First-principles data

Compound & Space group & Theory & Volume per atom [A^3/atom] & experiment \\
\hline
Be$_{3}$Se$_{2}$S & Imm2, orthorhombic & r2SCAN+rVV10 & 16.1 & - \\
Sc$_{12}$Co$_{2}$RuSnSi$_{2}$ & Immm, orthorhombic & r2SCAN & 20.2 & - \\
Ba2Sb2O5 & P21/m & r2SCAN & 21.1 & - \\
NbRh & Pmma, orthorhombic & r2SCAN & 15.7 & NbRh (P4/mmm): volume = 15.38 Å³/atom (diffraction) \\
Ga$_{32}$As$_{7}$P$_{24}$Cl & P$\bar{4}$3m, cubic & r2SCAN & 20.9 & - \\
Mn$_{3}$Ta$_{7}$O$_{20}$ & Cmmm, orthorhombic & r2SCAN & 11.8 & - \\
RbCa$_{2}$Cl$_{5}$ & C2/m, monoclinic & r2SCAN+rVV10 & 35.0 & - \\
LiHfW$_{3}$S$_{8}$ & P6$_{3}$/mmc, hexagonal & r2SCAN & 18.6 & - \\
Ni$_{9}$Sn$_{4}$Te$_{8}$ & P6$_{3}$/mmc, hexagonal & LDA & 18.7 & - \\
Ru$_{3}$Al$_{2}$Si & Cmmm, orthorhombic & r2SCAN & 12.9 & - \\
RbAlSi & P4/nmm, tetragonal & r2SCAN+rVV10 & 26.2 & - \\
CdIn$_{3}$As$_{3}$Te & R3m, rhombohedral & r2SCAN+rVV10 & 29.7 & - \\